First-principles data

At the r2SCAN+rVV10, harmonic level, Hf4Be2GeSiTe2 (space group Pmm2) shows a minimum r2SCAN phonon frequency at cell-doubling zone-boundary points (negative if imaginary) of 12 cm-1, an ω<sub>max</sub>(Γ) (r2SCAN, no LO-TO splitting) of 621 cm-1, a lowest Γ-point optical phonon frequency (r2SCAN, negative if imaginary) of 41 cm-1, a centre of gravity of the r²SCAN vibrational density of states of 235 cm-1, a zero-point energy (ZPE) calculated with r2SCAN of 43.7 meV/atom and an upper-to-lower edge frequency ratio of the lowest phonon band gap (r2SCAN, 1 if no gap) of 1.29.
At the Boltzmann equation in r2SCAN+rVV10 level, BeCP<sub>2</sub> (space group I-42d, #122) (temperature: 300) shows an average lattice thermal conductivity at 300 K (r2SCAN+rVV10) of 148.4 W m⁻¹ K⁻¹, a minimum principal component of κ<sub>ph</sub>(300 K) from the BTE at the r²SCAN level of 146.96 W m⁻¹ K⁻¹, a ratio of maximum to minimum directional lattice thermal conductivity at 300 K from the Boltzmann transport equation with the r2SCAN functional of 1.03, a mean relative spectral width of the phonon modes at 300 K from Boltzmann transport theory at the r²SCAN level of 0.27 % and an off-diagonal fraction κ<sub>OD</sub>/κ<sub>L</sub> at 300 K (BTE, r2SCAN) of 0.33 %.
At the hybrid DFT (HSE06) level, Ge<sub>2</sub>Se (space group Cmmm, #65) shows a theoretical energy band gap of 0.24 eV.
At the r2SCAN+U level, ZnNi<sub>17</sub>O<sub>18</sub>(SeO<sub>3</sub>)<sub>2</sub> (space group R-3m, #166) shows a V/N of 10.4 Å³ per atom.
At the DFT (r2SCAN) level, the L11 CoPt(01-12) surface shows a specific surface energy of 1.69 J/m².
According to r2SCAN, for the best-conducting or the mean polarisation, Mg<sub>4</sub>Ti<sub>2</sub>O<sub>3</sub>N<sub>3</sub> (space group P-3m1, #164) (remark: above a zero of ε1 at 1.13 eV that is too damped to count) has a lowest plasmon energy for the most conductive or the average polarisation of 17.34 eV.
At the DFT (r2SCAN) level, the Cs<sub>2</sub>TiMo<sub>3</sub>O<sub>12</sub>(20-21) surface (space group P321, #150) (remark: perhaps lowered by a distortion) shows a specific surface energy of 0.27 J/m².
According to hybrid DFT (HSE06), Al<sub>5</sub>C<sub>3</sub>N (space group P6<sub>3</sub>/mmc, #194) has a total magnetic moment per atom of 0.00 μB/atom.
According to r2SCAN, from the Fermi surface, AlGe<sub>2</sub> (space group Pmma, #51) has a mean intraband plasma frequency of 4.02 eV.
According to DFT (r2SCAN), MgGa<sub>5</sub>O<sub>8</sub> (space group P4<sub>3</sub>32, #212) has a transparency bandwidth above the lowest plasmon energy of 4.29 eV, a width of the energy window where the principal components of Re ε differ in sign of 0.00 eV, a C* value in CIELAB colour space of 12, a lightness index L* of 16, a redness (a*) of 0.00 and a b* value of -12.
According to r2SCAN+rVV10, Hg<sub>2</sub>CdZnBr<sub>8</sub> (space group R3m, #160) has a total magnetic moment per atom of 0.00 μB/atom.
According to r2SCAN+rVV10, HfWTe (space group P4/nmm) has a total magnetic moment per atom of 0.00 μB/atom.
According to DFT (r2SCAN), the CoFe<sub>2</sub>N<sub>3</sub>(101) surface (space group Imm2, #44) has a specific surface energy of 1.32 J/m².
At the DFT (r2SCAN) level, Rb<sub>10</sub>Ca<sub>2</sub>O<sub>7</sub> (space group P1, #1) shows a density of 3.73 g cm⁻³ and a cohesive energy (E<sub>coh</sub>) of 3.11 eV/atom.
At the Boltzmann equation in PET-MAD, on a structure that the potential relaxed and DFT didn't level, Al<sub>2</sub>TeO<sub>6</sub> (space group P4<sub>2</sub>/mnm, #136) (temperature: 300) shows an average lattice thermal conductivity at 300 K from the Boltzmann transport equation with a machine-learned potential of 30.81 W m⁻¹ K⁻¹, a highest principal lattice thermal conductivity at 300 K from the Peierls–Boltzmann equation with a machine-learned force field of 35.21 W m⁻¹ K⁻¹, a lattice thermal conductivity along the least conductive direction at 300 K (BTE, machine-learned potential) of 28.61 W m⁻¹ K⁻¹, a max-to-min anisotropy ratio of the phonon thermal conductivity at 300 K from BTE calculations with a machine-learned force field of 1.23, an average isotopically pure lattice thermal conductivity at 300 K (BTE, machine-learning potential) of 31.84 W m⁻¹ K⁻¹ and a mode-averaged relative phonon linewidth ⟨Γ/ω⟩ (MLFF + BTE, 300 K) of 0.64 %.
At the DFT (r2SCAN) level, the (051) surface of Cs2Ba3O (space group Pmmn) (remark: perhaps lowered by a distortion) shows a specific surface energy of 0.11 J/m².
At the DFT (r2SCAN) level, ZrNi<sub>2</sub>B<sub>2</sub>C (space group I4/mmm, #139) shows an enthalpy of formation of -0.49 eV/atom.
At the HSE06+D3 level, orthorhombic yttrium fluoride shows a theoretical direct band gap of 10.33 eV, a density of 5.13 g cm⁻³ and an energy relative to competing phases of -1076 meV/atom. Experiment gives YF3 (Pnma) a density of 5.069 g/cm³ (orthorhombic YF3 type, X-ray density, X-ray diffraction).
At the the Boltzmann equation for a metal (r2SCAN, scaled by Ziman's formula, with PBEsol's spin-orbit correction) level, OsIr<sub>3</sub>Al<sub>4</sub> (space group P4/mmm, #123) shows a ρ<sub>ph</sub>(77 K) from Ziman's formula (r2SCAN, with any SOC correction) of 0.48 μΩ·cm.
At the anisotropic Eliashberg theory in r2SCAN level, Zr<sub>5</sub>N<sub>4</sub> (space group I4/m, #87) (spin-orbit: if heavy) shows a superconducting transition temperature from anisotropic Eliashberg theory in r2SCAN, including any correction for spin-orbit coupling of 13.3 K.
According to r2SCAN+rVV10, Ra<sub>7</sub>BaPd<sub>2</sub>Te<sub>2</sub> (space group P3m1, #156) (spin-unpolarized) has a V/N of 52.4 Å³ per atom.
According to DFT (r2SCAN), CdInPSe (space group R3m, #160) has a theoretical energy band gap of 0.94 eV.
At the DFT (r2SCAN) level, La<sub>3</sub>Ni<sub>2</sub>C<sub>2</sub> (space group I-4m2, #119) shows a density of 6.17 g cm⁻³, a cohesive energy (E<sub>coh</sub>) of 5.47 eV/atom and a density of states at the Fermi level of 0.667 per eV per atom.
At the B3LYP level, In<sub>3</sub>AlP<sub>4</sub> (space group P-43m, #215) (remark: without LO-TO splitting) shows a highest-frequency Γ mode without LO–TO splitting of 377 cm-1.
According to DD-RSH-CAM with spin-orbit coupling, LiYZnAs<sub>2</sub> (space group P3m1, #156) has a theoretical energy band gap of 0.78 eV.
At the DFT (r2SCAN) level, Cs<sub>3</sub>SrSiS<sub>4</sub>I (space group P2<sub>1</sub>/c, #14) shows a density of 3.57 g cm⁻³ and a cohesive energy (E<sub>coh</sub>) of 3.79 eV/atom.
At the r2SCAN+rVV10 level, TlPb4LaSe6 (space group I41/amd) (temperature: 300) shows a lattice thermal conductivity along [001] at 300 K obtained by solving the BTE with r2SCAN force constants of 0.80 W m⁻¹ K⁻¹.
According to r2SCAN+D4, VGaSi (space group Cmcm) has a total magnetic moment per atom of 0.00 μB/atom.
At the hybrid DFT (HSE06) level, PbHfO3 (space group R3c) shows a theoretical energy band gap of 4.02 eV. Experiment gives PbHfO3 (perovskite, Pbam) a band gap of 3.4 eV (optical measurement).
At the DFT (r2SCAN) level, Ge<sub>3</sub>P<sub>4</sub> (space group I-42m, #121) shows a high-frequency dielectric constant ε<sub>∞</sub> (r2SCAN) of 13.34.
At the DFT (r2SCAN) level, V2MoRu (space group Fm-3m) shows a density of 9.02 g cm⁻³, an energy relative to competing phases of -25 meV/atom, a cohesive energy (E<sub>coh</sub>) of 5.63 eV/atom and a density of states at the Fermi level of 0.34 per eV per atom.
According to DFT (r2SCAN), BaCuScTeS<sub>2</sub> (space group Cmcm, #63) has a density of 4.76 g cm⁻³ and a cohesive energy (E<sub>coh</sub>) of 4.66 eV/atom.